DFT results

According to optB86b-vdW, half-Heusler RhThSb has a net spin moment of 0.00 μB/atom.

According to DFT-PBE, RuLaB (P4/nmm, no. 129) has a heat of formation of -0.35 eV/atom.

At the DFT-r2SCAN level, PbHgPd (I4/mmm, no. 139) shows a net spin moment of 0.00 μB/atom.

At the r2SCAN+rVV10 level, RuLa2LiO6 (R-3, no. 148) shows a volume per atom of 11.9 Å³/atom. Experimentally, RuLa2LiO6 (P21/c) has a volume of 12.20 Å³/atom (diffraction).

At the r2SCAN+rVV10 level, TiN3Cl3 (P-1, no. 2) shows a density of 2.36 g/cm3, an E_hull (compound itself excluded from the hull) of 262 meV/atom and a crystal binding energy relative to isolated atoms of 4.24 eV/atom.

According to DFT-r2SCAN, Cs3LuCl6 (Fm-3m) has a net spin moment of 0.00 μB/atom.

According to r2SCAN+rVV10, Au2PbBr4 (P-1, no. 2) has a volume per atom of 31.7 Å³/atom.

At the DFT-PBE level, GeAs2O4F2 (C2/c) shows a net spin moment of 0.00 μB/atom.

According to r2SCAN+U+rVV10, MnKF4 (P-1, no. 2) has a net spin moment of 0.00 μB/atom.

According to DFT-r2SCAN, BaTi2As2O (P4/mmm) has a volume per atom of 20.2 Å³/atom.

At the DFT-r2SCAN level, Fe3Zn (Pm-3m) shows a computed bandgap energy of 0.00 eV.

At the DFT-r2SCAN level, AuGa2Te4 (I4/m) shows a volume per atom of 30.6 Å³/atom.

According to DFT-r2SCAN, Co2TaLiH6 (P4/mmm, no. 123) has a volume per atom of 6.6 Å³/atom.

At the DFT-PBEsol level, 2H-LaBr2 (P63/mmc, no. 194) (compare: mixture) shows a V_PBEsol of 34.08 Å³/atom, a PBEsol formation energy of -1.788 eV/atom and a largest atomic magnetic moment calculated with the PBEsol functional of 0.34 μ_B. Experiment gives it a volume of 33.71 Å³/atom (diffraction).

At the DFT-r2SCAN level, Rh2Sb (Pnma, no. 62) shows a volume per atom of 16.1 Å³/atom. Measurements on it find a volume of 15.89 Å³/atom (diffraction).

At the DFT-r2SCAN level, InNa5O4 (Pmmn, no. 59) shows a shear modulus of 24.2 GPa and a Young's modulus E of 63 GPa.

At the DFT-r2SCAN level, FePbRa2O6 (P4mm, no. 99) shows a largest atom-resolved magnetic moment of 2.74 μ_B, a magnetization of 0.00 T, an absolute value of the spin polarization at EF of 0.0 % and an energy by which FM order is favored over the best competing order of -49 meV per magnetic atom.

According to r2SCAN+rVV10, KAlMo2O8 (P-3m1) has a density of 3.51 g/cm3 and a crystal binding energy relative to isolated atoms of 5.74 eV/atom. Experimentally, it has a density of 3.4 g/cm³ (X-ray density).

According to r2SCAN+U, Li2Ni3RuO8 (P1) has a heat of formation of -1.23 eV/atom.

According to the RPA on the volume (on PBEsol's orbitals), LiTeO2Br (P21/m) has a volume in the random-phase approximation of 17.20 Å³/atom.

According to r2SCAN+U, LuFeO4H2 (Cc, no. 9) has a volume per atom of 9.6 Å³/atom.

At the r2SCAN+U level, Cr3Cs4Cl12 (Cm, no. 8) shows a heat of formation of -1.82 eV/atom.

According to r2SCAN+rVV10, PtAgCl6 (R-3, no. 148) has a density of 4.87 g/cm3, an E_hull (compound itself excluded from the hull) of 26 meV/atom, a crystal binding energy relative to isolated atoms of 2.74 eV/atom and a DOS at the Fermi level of 0.62 per eV per atom.

At the DFT-HSE06 level, La2Ca2N3I (R-3m, no. 166) (nonmagnetic calculation) shows a volume per atom of 20.5 Å³/atom.

According to DFT-r2SCAN, CoRh3 (Pm-3m) has a largest atom-resolved magnetic moment of 2.30 μ_B, a magnetization of 0.83 T, an absolute value of the spin polarization at EF of 40 % and an energy by which FM order is favored over the best competing order of 20 meV per magnetic atom.

At the DFT-r2SCAN level, Eu2CdZn (Fm-3m) shows a volume per atom of 27.9 Å³/atom.

According to DFT-PBE, MnCuAs (Pnma) has a net spin moment of 0.00 μB/atom.

At the r2SCAN+D4 level, SiH2IF (P21/m) shows a heat of formation of -0.94 eV/atom.

At the PBEsol+DMFT at 1200 K, paramagnetic level, TcY2O4 (Cmce, no. 64) (double counting: following, kelvin: 1200) shows a computed paramagnetic-phase band gap from dynamical mean-field theory of 0.0 eV, a largest dynamically screened local magnetic moment along a single axis in the paramagnetic phase (DMFT) of 2.6 μ_B and a maximum instantaneous local moment along a single axis (DMFT) of 2.85 μ_B.

At the DFT-PBE level, AlSrSiN3 (Cc, no. 9) shows a computed Eg (direct) of 3.46 eV.

According to DFT-r2SCAN, Cs3TlF6 (R-3c) has a computed bandgap energy of 4.55 eV.

According to vdW-DF3-opt2, Cd2Na3Cl7 (R-3m, no. 166) has a density of 2.84 g/cm3.